DFT results

Crystal	Space group	Method	Remark	Volume per atom [Å^3/atom]	lab value
GaAlNP	P-4m2	DFT-LDA	-	14.8	-
RbAg₃Te₂	P-3m1	MACE-MPA-0 (machine-learned potential)	doubtful: it relaxed to a cell whose proportions differ from the given one's by over 8%	38.3	RbAg3Te2 (C2/m): volume = 28.47 Å³/atom (diffraction)
In2B2AsP3	Pm	B3PW91	-	18.3	-
ordered Ge₀.₅SiSn₀.₅C	I-4m2	DFT (PBEsol)	-	15.3	-
LiCa₃Ru₂Ga₆	R3m	r2SCAN meta-GGA	-	18.2	-
SnSi₅	P3m1	GFN1-xTB (tight binding)	-	23.4	-
ordered Sc₀.₅In₀.₂₅Al₀.₂₅N	Cm	r2SCAN meta-GGA	-	11.0	-
Cr3Si	Pm-3n	PET-OMat-S (machine-learned potential)	-	11.5	volume = 11.81 Å³/atom (diffraction)
SrGaH₅	F-43m	PET-OMAD-S+D3(BJ) (machine-learned potential)	-	9.6	-
TaTiCo₄Al₄	Cmmm	HSE06 hybrid DFT	-	13.9	-
Zr8Co2CuNi	P422	DFT (PBEsol)	-	17.8	-
Hg₇Sn	Fm-3m	DFT-LDA	-	22.7	-